{"formula": "MgP2", "sg": "No. 98", "xc": "r2SCAN", "ΔEf [eV atom⁻¹]": -0.47}
{"formula": "ordered Sr0.5Ca0.5AgAs", "sg": "No. 164", "xc": "MS2", "remark": "doubtful: it includes the strain energy of another functional's geometry", "ΔEf [eV atom⁻¹]": -0.78}
{"formula": "Fe3Al (triiron aluminide)", "sg": "No. 225", "xc": "HSE06", "remark": "doubtful: it includes the strain energy of another functional's geometry", "ΔEf [eV atom⁻¹]": -0.03, "measured": "formation enthalpy = -78 kJ/mol (assessed experimental data)"}
{"formula": "Cu2SiGeAs2Te2", "sg": "R3m", "case": "1 + 1 superlattice", "xc": "PBEsol", "ΔEf [eV atom⁻¹]": 0.01}
{"formula": "NbAs2", "sg": "C2/m", "xc": "r2SCAN", "ΔEf [eV atom⁻¹]": -0.62}
{"formula": "ordered Zr0.5Ti0.5Ge2", "sg": "No. 38", "xc": "LDA", "remark": "doubtful: it includes the strain energy of another functional's geometry", "ΔEf [eV atom⁻¹]": -0.60}
{"formula": "ordered Sr3Sn0.5Si0.5O", "sg": "No. 123", "case": "1 + 1 superlattice", "xc": "N12", "ΔEf [eV atom⁻¹]": -1.28}
{"formula": "AlB2-type chromium diboride", "sg": "No. 191", "xc": "r2SCAN", "remark": "doubtful", "ΔEf [eV atom⁻¹]": -0.34, "measured": "formation enthalpy = -130 kJ/mol (298 K)"}
{"formula": "Hf4Os2Al3In3", "sg": "P-3m1", "case": "2 + 2 superlattice", "xc": "HSE06", "ΔEf [eV atom⁻¹]": -0.32}
{"formula": "Ge2BiAsSe2", "sg": "No. 8", "case": "1 + 1 superlattice", "xc": "HSE06+D3(BJ)", "remark": "doubtful: it includes the strain energy of another functional's geometry", "ΔEf [eV atom⁻¹]": -0.08}
{"formula": "ordered Hf1.5Zr1.5Ru2Ir", "sg": "No. 51", "case": "2 + 2 superlattice", "xc": "r2SCAN", "ΔEf [eV atom⁻¹]": -0.83}
{"formula": "PtNiSrGe", "sg": "No. 10", "case": "1 + 1 superlattice", "xc": "PET-OMat-S (machine-learned potential)", "ΔEf [eV atom⁻¹]": -0.57}
{"formula": "ordered Zr0.5Ti0.5Nb2Cd", "sg": "No. 115", "case": "1 + 1 superlattice", "xc": "PBEsol", "ΔEf [eV atom⁻¹]": 0.09}
{"formula": "Al3CuRu2", "sg": "No. 65", "xc": "r2SCAN", "ΔEf [eV atom⁻¹]": -0.68}
{"formula": "Ga2CuNi3Hf2", "sg": "No. 156", "xc": "LAK", "remark": "doubtful: it includes the strain energy of another functional's geometry", "ΔEf [eV atom⁻¹]": -0.47}
{"formula": "WC2", "sg": "R-3m", "xc": "HSE06", "ΔEf [eV atom⁻¹]": 1.11}